Q: What does HSE give for Ag3PS4 (Pmn21, orthorhombic)?
A: The a-axis length is 7.752 angstrom, the unit cell dimension b is 6.882 angstrom and the length of lattice vector c is 6.595 angstrom.
When it is measured, a = 7.647, b = 6.858, c = 6.506 Å (diffraction, on the paper's own axes).

Q: What does LDA give for Rh3Co7(110) (Amm2, orthorhombic) (7.8 Å thick layer) (remark: doubtful: it includes the strain energy of another functional's geometry)?
A: The specific surface energy is 3.24 J m⁻².

Task: estimate the r²SCAN result for RuSnPb (Ima2).
Answer: mean density of states in a window of roughly ±0.4 eV centred on EF 0.712 states/eV per atom, Voigt–Reuss–Hill shear modulus 55.14 GPa, E_VRH 142.6 GPa, mixing enthalpy with respect to I4/mcm RuSn2 and I4/mcm RuPb2 19.18 meV atom⁻¹, Poisson's ratio from the Hill-averaged bulk and shear moduli 0.293 and longitudinal sound speed in the polycrystalline material 4.058 km s⁻¹

Task: estimate the rev-vdW-DF2 result for Co3Ni(111) (Pm-3m, cubic) (10.0 Å thick layer) (remark: doubtful).
Answer: spin polarization ratio near the Fermi energy -66.66 %

Task: estimate the GGA-PBEsol result for Al27CuNi17 (R3m, rhombohedral).
Answer: mean density of states in a window of roughly ±0.4 eV centred on EF 0.266 states/eV per atom

Task: estimate the HSEsol result for silver substituting for ruthenium in Ru2Al3 (I4/mmm, tetragonal) (1/10 substitution).
Answer: mean density of states in a window of roughly ±0.4 eV centred on EF 0.160 states/eV per atom

Q: What does r²SCAN give for Pd substituting for Ag in Ag2NiGaF8 (Cmmm) (1 in 4)?
A: The mean density of states in a window of roughly ±0.4 eV centred on EF is 0.375 states/eV per atom, the spin polarization ratio near the Fermi energy is 9.63 %, the cell spin magnetic moment is 1.434 μB and the largest on-site spin moment is 1.745 μB.

Q: What does PBEsol+DMFT give for CsCo2P2(100) (I4/mmm, tetragonal) (5.5 Å thick layer)?
A: The maximum long-time d-shell magnetic moment in the paramagnetic phase is 0.339 μB, the maximum short-time (τ = 0) d-shell moment is 1.424 μB and the m*/m_band is 1.426.

Q: What does r²SCAN give for the (11-20) surface of CoPd4Ni3 (P3m1) (6.6 Å film)?
A: The specific surface energy is 1.76 J m⁻².

Task: estimate the mBEEF result for Nb3Ge2(100) (P4/mbm, tetragonal) (13.6 Å thick layer).
Answer: work function Φ 4.29 eV

Task: estimate the MGGAC result for phosphorus substituting for indium in wolframite-type InVO4 (P2/c, monoclinic) (1/4 substitution).
Answer: cell spin magnetic moment 1.974 μB and largest on-site spin moment 1.805 μB

Task: estimate the r²SCAN result for Sc2FeCo3(10-10) (P63/mmc, hexagonal) (4.2 Å thick layer).
Answer: calculated energy band gap 0.00 eV

Task: estimate the optB88-vdW result for a (11-20) thin film of PdAgSn2 (roughly 10 Å in thickness, outermost Sn sites occupied by Sb).
Answer: work function Φ 4.75 eV

Q: What does AM05 give for Mg2Ni3As (R-3m, rhombohedral)?
A: The mean density of states in a window of roughly ±0.4 eV centred on EF is 0.502 states/eV per atom.

Q: What does GGA-PBEsol give for the (010) surface of CaAg3Ga3 (P21/m) (10.9 Å film)?
A: The mean density of states in a window of roughly ±0.2 eV centred on EF is 0.423 states/eV per atom.

Q: What does HSE give for the (10-10) surface of Ca2RhIn3 (P63/mmc) (10.2 Å film)?
A: The work function Φ is 3.20 eV.

Q: What does GAM give for RbAu2PSe4 (I222, orthorhombic)?
A: The orientationally averaged effective hole mass (harmonic average) is 0.719 mₑ.

Task: estimate the r²SCAN result for P substituting for O (3-fold site) in MgNi4O8 (R-3m) (1 in 16) (remark: not the ground state; doubtful: the moment doesn't fit the electron count, so bands are partly filled on this k-mesh).
Answer: cell spin magnetic moment 4.366 μB and largest on-site spin moment 1.674 μB

Task: estimate the r2SCAN+SOC result for Y3PtPd2In3 (P-62m, hexagonal).
Answer: mean density of states in a window of roughly ±0.2 eV centred on EF 0.720 states/eV per atom

Q: What does HISS give for Fr2AgAuCl6(100) (I4/mmm, tetragonal) (14.5 Å thick layer)?
A: The conduction band minimum below the vacuum level is 4.82 eV.

Task: estimate the r²SCAN result for a (100) film of AgCu7 (about 7 Å thick, with Ti for the outermost Ag).
Answer: work function Φ 4.46 eV

Q: What does rVV10 give for a nanosheet of VCdI4 (C2/m, monoclinic) (1L nanosheet)?
A: The E_f is -0.77 eV atom⁻¹.

Task: estimate the PET-OMat-S (machine-learned potential) result for Sc10Bi3Sb5Te2 (Amm2, orthorhombic).
Answer: bulk modulus 61 GPa

Q: What does LDA give for Fe4Ir4Mn4Al3Ga (P-43m, cubic)?
A: The mean density of states in a window of roughly ±0.4 eV centred on EF is 1.066 states/eV per atom, the spin polarization ratio near the Fermi energy is 18.71 % and the largest on-site spin moment is 2.372 μB.